formula	space group	system	observed	functional	remark	result
Ga3La3Pd2Rh	No. 189	-	-	PBEsol	-	volume per atom 21 Å3/atom
cubic perovskite SrNbO3	Pm-3m	at 15 GPa	SrNbO3 (Pnma) at ambient pressure: volume 13.07 Å³/atom (diffraction)	MACE-MPA-0 (machine-learned potential)	-	volume per atom 13 Å3/atom
C7H4NiO2S7	C2/c	at 4 GPa	C7H4NiO2S7 (C2/c) at ambient pressure: volume 15.38 Å³/atom (diffraction)	optB88-vdW+U	-	volume per atom 13 Å3/atom
CdMg2S4Zn	No. 156	-	-	LDA	doubtful: it includes the strain energy of another functional's geometry	formation energy from the elements -1.1 eV atom⁻¹
Cu3Ni2PtRh2	No. 8	-	-	PET-OMat-S (machine-learned potential)	-	formation energy from the elements 0.0 eV atom⁻¹
HfNi2PdSi4	No. 6	-2.4% uniaxial strain parallel to [001]	-	PET-OMat-S (machine-learned potential)	-	volume per atom 14 Å3/atom
BaBiFSe2	No. 129	+0.5% uniaxial strain parallel to [110]	-	HSE06	doubtful: two programs disagree under PBEsol	direction-averaged hole mass m_h (harmonic mean) 0.245 m0
Sc2V2SiGe	I4mm	-	-	r2SCAN	-	electronic density of states near the Fermi level (within about 0.2 eV) 0.996 states/eV per atom